DFT results

Q: What does r2SCANh give for InGa3N4 (space group Pmc2_1)?
A: The calculated E_gap is 2.18 eV.
Experimentally, In0.25Ga0.75N (alloy, wurtzite, P63mc) has a band gap of 2.71 eV (film, spectroscopic ellipsometry).

Task: estimate the DFT (r2SCAN) result for LaAu3Zn5 (space group Cmcm).
Answer: mass density 10.28 g/cm3, energy above the lowest-energy combination of other phases 46 meV/atom, cohesive energy per atom 2.82 eV/atom and density of states at the Fermi energy 0.36 per eV per atom

Task: estimate the DFT (r2SCAN) result for Cu5Si3 (space group P-3m1).
Answer: net spin moment 0.00 μB per atom

Q: What does DFT (r2SCAN) give for CdO (space group P6_3/mmc)?
A: The calculated E_gap is 0.17 eV.
Measurements on CdO (Fm-3m) find an optical gap of 2.5 eV (direct).

Task: estimate the DFT (r2SCAN) result for SrNiC (space group P-1).
Answer: mass density 4.66 g/cm3, energy above the lowest-energy combination of other phases 10 meV/atom, cohesive energy per atom 4.83 eV/atom and density of states at the Fermi energy 0.26 per eV per atom

Q: What does r2SCAN+U give for Cs3CoFe3O8 (space group P1)?
A: The volume is 19.2 Å³/atom.

Q: What does r2SCAN+rVV10 give for Ag2MnSe3S (space group P1)?
A: The mass density is 5.78 g/cm3, the energy above the lowest-energy combination of other phases is 23 meV/atom, the cohesive energy per atom is 3.36 eV/atom and the density of states at the Fermi energy is 0.26 per eV per atom.

Task: estimate the r2SCAN+U result for NiMo2O4 (space group Cc).
Answer: mass density 6.28 g/cm3 and energy above the lowest-energy combination of other phases 104 meV/atom

Q: What does r2SCAN+rVV10 give for Gd2SnO5 (space group Pbam)?
A: The ΔHf is -3.13 eV/atom.

Task: estimate the r2SCAN+rVV10 result for VPdCuP2 (space group P21/m).
Answer: volume 13.3 Å³/atom

Task: estimate the r2SCAN+rVV10 result for CuCoIn2Se5 (space group P1).
Answer: ΔHf -0.49 eV/atom

Task: estimate the DFT (r2SCAN) result for the (3 1 1) surface of LiGa4PbAs3 (space group P-43m).
Answer: surface formation energy 0.42 J/m²

Q: What does r2SCAN+rVV10 give for Cu3PdSbSe5 (space group P3m1)?
A: The net spin moment is 0.00 μB per atom.

Q: What does DFT (PBEsol) give for TaCr2AlC2 (space group P63/mmc)?
A: The mass density is 8.33 g/cm3, the energy above the lowest-energy combination of other phases is 54 meV/atom and the density of states at the Fermi energy is 0.52 per eV per atom.

Task: estimate the DFT (r2SCAN) result for ZrTiO4 (space group C2/c).
Answer: net spin moment 0.00 μB per atom

Task: estimate the r2SCAN+U result for orthorhombic CrVO4 (space group Cmcm).
Answer: shear modulus 63 GPa and Young's modulus E 159 GPa

Q: What does DFT (PBEsol) give for Ba3FeTiN4 (space group C2/c) (compare: mixture)?
A: The volume V from the PBE functional revised for solids (PBEsol) is 18.88 Å³/atom, the PBEsol formation enthalpy ΔHf at 0 K is -0.986 eV/atom and the largest magnetic moment on any atom in GGA-PBEsol is 1.65 μB.

Q: What does DFT (r2SCAN) give for brownmillerite Ca2Al2O5?
A: The mass density is 3.50 g/cm3, the energy above the lowest-energy combination of other phases is -1 meV/atom and the cohesive energy per atom is 6.15 eV/atom.
In experiments on it, the density is 3.481 g/cm³ (X-ray density).

Task: estimate the DFT (r2SCAN) result for ZrNbO4 (space group P-1).
Answer: ΔHf -3.22 eV/atom

Task: estimate the DFT (r2SCAN) result for WFe5Si (space group Amm2).
Answer: net spin moment 1.55 μB per atom

Task: estimate the DFT (r2SCAN) result for the (2 1 0) surface of Ta2WSi (space group P4_2/nbc).
Answer: surface formation energy 2.91 J/m²

Q: What does DFT (r2SCAN) give for the (1 1 -1) surface of FeNi3Ge3As (space group Pm)?
A: The surface formation energy is 1.35 J/m².

Task: estimate the r2SCAN+U+rVV10 result for Bi2FeO5 (space group P4/nmm) (remark: the magnetic order is undecided).
Answer: net spin moment 0.00 μB per atom

Task: estimate the DFT (r2SCAN) result for the (210) surface of Cs2RbScF6 (space group Fm-3m).
Answer: surface formation energy 0.38 J/m²

Q: What does DFT (r2SCAN) give for orthorhombic Ca2Si (space group Pnma)?
A: The mass density is 2.18 g/cm3, the energy above the lowest-energy combination of other phases is -43 meV/atom and the cohesive energy per atom is 3.49 eV/atom.
In the lab, it shows a density of 2.12 g/cm³ (X-ray).

Q: What does DFT (r2SCAN) give for DyZr3N2 (space group C2/m) (remark: 4f moments left out)?
A: The net spin moment is 0.00 μB per atom.

Q: What does r2SCAN+rVV10 give for ScGe3As5 (space group P3m1)?
A: The volume is 22.9 Å³/atom.

Task: estimate the G0W0 with the Bethe-Salpeter equation (from r2SCAN) result for CsMg(BF4)3 (space group R3c).
Answer: calculated optical gap E_opt from G_0W_0 plus the Bethe-Salpeter equation 11.72 eV, lowest G₀W₀-BSE excitation energy at Q = 0 11.72 eV and calculated exciton binding energy Eb accounted for in the optical band gap 1.78 eV

Task: estimate the DFT (r2SCAN) result for SrCu2RhN3 (space group Pm).
Answer: volume 16.6 Å³/atom

Task: estimate the DFT (r2SCAN) result for SbO2F (space group C2/c).
Answer: ΔHf -1.69 eV/atom

Task: estimate the r2SCAN+U result for BaPbCr2O5 (space group Pnma).
Answer: ΔHf -2.27 eV/atom

Task: estimate the DFT (PBEsol) result for CaMgCoNi3 (space group R3m) (remark: the magnetic order is undecided).
Answer: largest atom-resolved magnetic moment 1.42 μB, saturation magnetization 0.33 T, magnitude of the spin polarization at the Fermi level 57 % and energy gain of the FM state over the most stable alternative spin configuration 3 meV per magnetic atom